Computed values

At the r2SCAN level, orthorhombic ScPd4ZnInGa [Immm] shows an E_form of -0.7 eV/atom. According to PBEsol, N substituting for C (site 4 of 6) in Sn3Si5C6Ge2 [P1] (1 in 12) has a near-Fermi-level density of states (DOS, window half-width ≈ 0.4 eV) of 0.172 states/eV per atom. According to rVV10, monoclinic V2O5 [P21/c] has a cell volume per atom of 15 Å³/atom. Experimentally, V2O5 (Pmmn) has a volume of 12.91 Å³/atom (diffraction). At the r2SCAN level, a Ti substitutional on vanadium in hexagonal V2W3N5 [P-6m2] (1 of 8 replaced) shows a unit-cell parameter a of 2.820 Å, a c-axis length of 13.96 Å, a doped-site bond distance d_avg, averaged over the 6 nearest neighbours of 2.123 Å and a relative variation of the volume per atom of 0.679 %. At the BLYP level, a Cl substitutional on O (next to 2 Ti) in trigonal Sr3NbTi2O9 [P-3m1] (1 of 27 replaced) (remark: doubtful: it includes the strain energy of another functional's geometry) shows a substitution energy of 3.7 eV. According to M06-SX, Cu substituting for Mg (site 2 of 2) in Mg6CdZnO8 [Cmmm] (1 in 12) has a computed occupied-unoccupied gap of 3.758 eV, a net spin magnetic moment per cell of 1 μB and a largest on-site spin moment of 0.775 μB. At the LDA level, orthorhombic MgGa [Cmcm] shows a near-Fermi-level density of states (DOS, window half-width ≈ 0.4 eV) of 0.302 states/eV per atom. At the HISS+SOC level, a (001) film of RhPt2Bi4 (slab thickness of about 12 Å, surface indexed in the ordered cell) shows a computed band gap Eg of 0.0 eV. At the MACE-MPA-0 (machine-learned potential) level, Pb substituting for As in a sheet of AsP3 (1 in 12) shows a substitution energy of 0.4 eV. According to RS-DDH, Sc5AlN6 [P-3m1] has a computed maximum bandgap in the neighbourhood of the Fermi energy of 0.911 eV and a computed occupied-unoccupied gap of 0.911 eV. According to BEEF-vdW, a (10-10) slab of hexagonal HfNiGe [P63mc] (14.0 Å thick) has a near-Fermi-level density of states (DOS, window half-width ≈ 0.2 eV) of 0.482 states/eV per atom. According to PBEsol, a neutral Ga vacancy (site 3 of 4) in Ga4Al2BP7 [R3m] (56-atom cell) (remark: doubtful: the moment doesn't fit the electron count, so bands are partly filled on this k-mesh) has a net spin magnetic moment per cell of 1.107 μB and a largest on-site spin moment of 0.258 μB. According to r2SCAN, a (10-10) slab of rhombohedral Ni3Se2 [R32] (5.1 Å thick) has a nearest-neighbor distance averaged over all atoms of 2.257 Å, a geometric slab thickness excluding atomic radii of 4.010 Å and a separation of the closest pair of atoms of 2.244 Å. At the optB86b-vdW level, a neutral O vacancy (1-fold site) in trigonal ScInW2O8 [P-3m1] (36-atom host supercell, chemical potentials taken from the elemental phases) (remark: doubtful: it includes the strain energy of another functional's geometry) shows a formation enthalpy of 4.9 eV. According to rev-vdW-DF2, tetragonal Ti2Pt [I4/mmm] (remark: doubtful: it includes the strain energy of another functional's geometry) has an E_form of -0.7 eV/atom. According to r2SCAN, orthorhombic KRbTiBrCl5 [Imm2] has an E_form of -2.0 eV/atom.